Simulation summary

| Compound | Space group | Case | Functional | Calculated minimum direct energy gap [eV] | Strain energy [meV per atom] | τ [GPa] | measured |
|---|---|---|---|---|---|---|---|
| SiO2 | No. 182 | sheared by +1.12% between the [11-20] and [1-100] axes | hybrid DFT (HSE06) | 7.338 | 0.337 | 0.596 | unstrained SiO2 (P42/mnm): optical gap 8.75 eV (single crystal, 290 K, optical absorption threshold) |